rhombohedral AgCrS2 (R3m, #160), uniaxial strain ∥ [1-100]: +0.75% by PBEsol -> largest on-site spin moment 2.835 μB, energy difference ΔE with respect to the unstrained lattice 0.251 meV atom⁻¹, uniaxial stress σ (positive in tension) 0.683 GPa; vs observed: unstrained AgCrS2 (R3m): ordered moment 2.66 μB (for Cr, 1.5 K, neutron powder diffraction)
triclinic Y4MnCuTi2O12 (P-1, #2), (001) biaxial strain, ε = -3% by PBE -> largest on-site spin moment 3.570 μB, energy difference ΔE with respect to the unstrained lattice 18.00 meV atom⁻¹, average in-plane stress (σxx + σyy)/2 (tensile > 0) -8.107 GPa